Computed values

Q: What does optB88-vdW give for a neutral F interstitial in NbMoS4 (Pmma) (24-atom cell)?
A: The DOS within ~0.4 eV of EF is 0.534 states/eV per atom.

Task: estimate the DFT-r2SCAN result for the (110) surface of LiF (Fm-3m) (9.9 Å film).
Answer: E_surf 0.94 J m⁻²
Measurements on LiF (Fm-3m) find a surface energy of 0.34 J/m² (single crystal, solid-vapour).

Q: What does HSE06@PBE give for the (0001) facet of K3Sb (potassium antimonide) (P6_3/mmc) (film 21.4 angstroms in thickness)?
A: The ionization potential (IP) is 2.72 eV.
As measured, K3Sb (phase not stated) has an ionisation energy of 2.6 eV (film, photoelectric threshold energy, photoemission threshold).

Q: What does DFT-PBEsol give for a (101)-oriented slab of AgTh2 (roughly 9 Å in thickness, outermost Ag sites occupied by Zn)?
A: The DOS within ~0.2 eV of EF is 1.385 states/eV per atom.

Task: estimate the PET-MAD-S 1.6 (machine-learned potential) result for the (110) facet of Ti2ZrHf2N5 (I4/mmm) (film 4.4 angstroms in thickness).
Answer: E_surf 1.51 J m⁻²

Task: estimate the DFT-PBE result for Cu3Pd2 (R-3m).
Answer: cell volume per atom 13.5 Å3/atom

Task: estimate the PBE0@PBE result for a (110) film of ZnSe (about 8 Å thick, with Te for the outermost Se).
Answer: calculated direct gap Eg,dir 3.275 eV

Q: What does DFT-PBE give for the (11-20) surface of PbGe2C (P-6m2) (3.9 Å film)?
A: The E_surf is 0.70 J m⁻².

Task: estimate the PET-OMat-S (machine-learned potential) result for Ag2Li (P-3m1) (remark: without LO-TO splitting).
Answer: highest Γ-point phonon frequency 359 cm-1

Task: estimate the DFT-PBEsol result for Zn substituting for Al in YAl2N3 (Cmc21) (8.33% Zn) (remark: doubtful: the moment doesn't fit the electron count, so bands are partly filled on this k-mesh).
Answer: cell spin magnetic moment 0.746 μB and maximum site-projected spin moment 0.105 μB

Task: estimate the DFT-PBE result for CuSe2 (copper diselenide) (Pnnm).
Answer: unit cell dimension a 5.061 angstrom, b-axis length 6.226 angstrom, length of lattice vector c 3.814 angstrom, crystallographic density Dx 6.121 g/cc, average nearest-neighbor distance ⟨dNN⟩ 2.442 angstrom and smallest interatomic separation 2.374 angstrom
In the lab, it shows a = 5.023, b = 6.196, c = 3.747 Å (on the paper's own axes).

Task: estimate the BLYP result for the (11-20) facet of YAlO3 (yttrium orthoaluminate) (R-3c) (film 10.6 angstroms in thickness).
Answer: ionization potential (IP) 6.16 eV

Q: What does DFT-PBE give for the (010) facet of Mg2SnO4 (magnesium orthostannate) (Pbam) (film 9.8 angstroms in thickness)?
A: The calculated band gap Eg is 2.98 eV.

Task: estimate the PW91 result for Fe substituting for Mo in a sheet of MoSe2 (25% Fe).
Answer: ionization potential (IP) 4.83 eV

Q: What does DFT-r2SCAN give for AuRbS (Cmcm) (remark: doubtful: it includes the strain energy of another functional's geometry)?
A: The formation energy from the elements is -0.90 eV/atom.

Q: What does WC give for the (010) facet of Al3GaPAs3 (Cm) (film 10.0 angstroms in thickness)?
A: The E_surf is 0.82 J m⁻².

Task: estimate the DFT-PBEsol result for the (100) facet of Al2Sc3N5 (C2/m) (film 13.2 angstroms in thickness).
Answer: average nearest-neighbor distance ⟨dNN⟩ 2.029 angstrom, vertical distance between the film's topmost and bottommost nuclei 12.04 angstrom and smallest interatomic separation 1.856 angstrom

Q: What does DFT-PBEsol give for the (11-20) facet of FeNi (R-3m) (film 4.9 angstroms in thickness)?
A: The E_surf is 2.62 J m⁻².

Task: estimate the DFT (LDA) result for rock-salt ZrN (Fm-3m).
Answer: DOS within ~0.2 eV of EF 0.316 states/eV per atom and mean Fermi velocity ⟨vF⟩ 10.70 10⁵ m/s

Task: estimate the WC result for the (010) facet of Al2GeSiO7 (Cm) (film 3.9 angstroms in thickness).
Answer: calculated direct gap Eg,dir 1.255 eV

Task: estimate the PBE+SOC result for a (001)-oriented slab of TaSi2 (tantalum disilicide) (roughly 8 Å in thickness, outermost Si sites occupied by Ge).
Answer: WF 4.09 eV

Q: What does DFT (LDA) give for Rh (rhodium metal) (Fm-3m)?
A: The DOS within ~0.2 eV of EF is 1.262 states/eV per atom and the mean Fermi velocity ⟨vF⟩ is 6.242 10⁵ m/s.

Q: What does DFT-PBEsol give for the neutral Si vacancy in α-zirconium monosilicide (Pnma) (calculated in a cell of 32 atoms)?
A: The DOS within ~0.4 eV of EF is 0.448 states/eV per atom.

Task: estimate the HSE06@PBE result for a sheet of β-GaSe (P63/mmc) (2 layers).
Answer: electron affinity χ 3.62 eV
As measured, GaSe (phase not stated) has an electron affinity of 3.35 eV.